## HfCl₂ in Fm3̄m, no. 225
DFT-PBEsol results
computed bandgap energy: 0.00 eV

## cuprite Cu₂O, +1.5% uniaxial strain parallel to [001]
DFT-r2SCAN results
strain energy: 0.740 meV atom⁻¹
applied uniaxial stress (σ > 0 for tension): 0.526 GPa

## GaBP₂ in P4̄m2, no. 115, at p = 4.5 GPa
GW (G₀W₀@PBE) results
computed direct band gap: 1.354 eV

## Heusler LiPd2Ge in Fm-3m
PET-OMAD-S (machine-learned potential) results
remark: without LO-TO splitting
highest-frequency Γ mode without LO–TO splitting: 411 cm-1

## WAlN2 in P3m1
r²SCAN+SOC results
N(E) within ~0.2 eV of EF: 0.640 states/eV per atom
average Fermi velocity: 2.371 10⁵ m/s

## LiBSiO₄ in I4̄, no. 82, -0.8% isotropic strain within the (001) plane
DFT-PBEsol results
volume: 9.4 Å³/atom
experimental value: unstrained LiBSiO4 (I-4): volume 9.29 Å³/atom (diffraction)

## TaP in P6₃/mmc, no. 194
DFT-PBEsol results
volume: 15.4 Å³/atom

## α′-Ag₃In in Pm3̄m, no. 221, at p = 7.5 GPa
r²SCAN+D3(BJ) results
average Fermi velocity: 13.39 10⁵ m/s

## zinc-blende ZnS in F4̄3m, no. 216, at p = 1.5 GPa
DFT-PBEsol results
volume: 18.9 Å³/atom
experimental value: ZnS (F-43m) at ambient pressure: volume 19.84 Å³/atom (diffraction)

## w-BN
rev-vdW-DF2 results
computed direct band gap: 8.253 eV
experimental value: BN (hexagonal (h-BN), P63/mmc): smallest direct gap 6.45 eV (film, doped, 300 K, photocurrent excitation spectroscopy)

## zinc-blende ZnSe in F4̄3m, no. 216, +1% uniaxial strain parallel to [111]
HSE06@PBE results
computed bandgap energy: 2.34 eV
experimental value: unstrained ZnSe (F-43m): band gap 2.69 eV

## 4H-Au
DFT-PBEsol results
N(E) within ~0.2 eV of EF: 0.295 states/eV per atom
average Fermi velocity: 12.88 10⁵ m/s
G_Hill: 26.57 GPa
Young's modulus E in the Hill approximation: 75.87 GPa
elastic modulus C11: 223.0 GPa
elastic modulus C12: 167.3 GPa
experimental value: Au (Fm-3m): shear modulus 27 GPa; Au (fcc, Fm-3m): Young's modulus 80 GPa (293 K)

## BaSi₄ in I4/mmm, no. 139, constrained to the BaAl₄ lattice
DFT-PBEsol results
mean NN distance: 2.701 Å
average distance from the Si site to its first coordination shell: 2.599 Å

## TiWAlC in P6̄m2, no. 187
PET-OMAD-S (machine-learned potential) results
heat of formation: -0.49 eV per atom

## body-centered cubic Nb, at p = 3 GPa
DFT-r2SCAN results
N(E) within ~0.2 eV of EF: 1.431 states/eV per atom
average Fermi velocity: 5.945 10⁵ m/s
Drude ħω_p (rms average over x, y and z): 9.412 eV
(ρλ)_avg over directions: 3.914 10⁻¹⁶ Ω m²
experimental value: Nb (Im-3m) at ambient pressure: plasma energy 7.91 eV (from infrared Drude fit, optical), product of resistivity and mean free path 3.7 10⁻¹⁶ Ω m² (the empirical constant of Goodman and Kuhn)

## MoSi₃C₄ in P3m1, no. 156
DFT-PBEsol results
N(E) within ~0.2 eV of EF: 0.170 states/eV per atom
G_Hill: 142.4 GPa
Young's modulus E in the Hill approximation: 352.7 GPa
elastic modulus C11: 444.0 GPa
elastic modulus C12: 135.8 GPa
elastic modulus C13: 88.00 GPa

## orthorhombic Ca₂Si in Pnma, no. 62
DFT-PBEsol results
remark: without LO-TO splitting
highest-frequency Γ mode without LO–TO splitting: 264 cm-1

## RhCuAl₂ in Fm3̄m, no. 225
DFT-PBE results
compression modulus: 154 GPa

## Ru₄Al₃Si in Im3̄m, no. 229
optB88-vdW results
remark: doubtful: it includes the strain energy of another functional's geometry
energy relative to the composition-weighted average of RuAl and RuSi in their Pm3̄m forms: -41.11 meV atom⁻¹

## TaMo in Pm3̄m, no. 221
PET-OMAD-S (machine-learned potential) results
compression modulus: 215 GPa

## Al in Fm3̄m, no. 225, +1% uniaxial strain parallel to [001]
DFT-r2SCAN results
computed bandgap energy: 0.00 eV
experimental value: unstrained Al (Fm-3m): band gap 0 eV (a metal, no gap)

## CaCN2 in R-3m
DFT-PBEsol results
volume: 14.3 Å³/atom
experimental value: volume 14.54 Å³/atom (diffraction)

## InAl₂As₃ in P3m1, no. 156
DFT-PBEsol results
remark: without LO-TO splitting
highest-frequency Γ mode without LO–TO splitting: 363 cm-1

## AlB2-type NbB2 in P6/mmm
DFT-PBE results
volume: 9.4 Å³/atom

## B1 ScAs
DFT-PBEsol results
volume: 19.8 Å³/atom
experimental value: volume 20.39 Å³/atom (diffraction)

## AuAgLi₂ in Fm3̄m, no. 225, constrained to the AuAgZn₂ lattice
DFT (LDA) results
N(E) within ~0.2 eV of EF: 0.269 states/eV per atom
average Fermi velocity: 9.780 10⁵ m/s
elastic modulus C11: 55.76 GPa
elastic modulus C12: 55.84 GPa
elastic modulus C44: 40.47 GPa

## TiAlRu2 in P4/mmm
DFT-PBEsol results
heat of formation: -0.73 eV per atom

## fcc Ca
WC results
volume: 39.5 Å³/atom
experimental value: volume 43.34 Å³/atom (diffraction)

## wurtzite ZnO in P63mc, +0.75% biaxial strain in the (0001) plane
DFT-PBE results
hole effective mass (harmonic mean over directions): 0.400 m0
strain energy: 0.812 meV atom⁻¹
average in-plane normal stress (+ tensile, − compressive): 1.523 GPa
experimental value: unstrained ZnO (wurtzite, P63mc): hole mass 0.59 m_e

## ordered Mg₀.₅Zn₀.₅O in P6̄m2, no. 187, -2% uniaxial strain parallel to [11̄00]
HSE06@PBE results
computed bandgap energy: 3.04 eV
experimental value: Mg0.5Zn0.5O (alloy): band gap 4.5 eV (film, metastable solid solution)

## ordered Ba₀.₅Sr₀.₅F₂ in P4/mmm, no. 123
PET-OMAD-S (machine-learned potential) results
volume: 17.6 Å³/atom

## antiperovskite Sr₃NBi
DFT-PBEsol results
remark: without LO-TO splitting
highest-frequency Γ mode without LO–TO splitting: 230 cm-1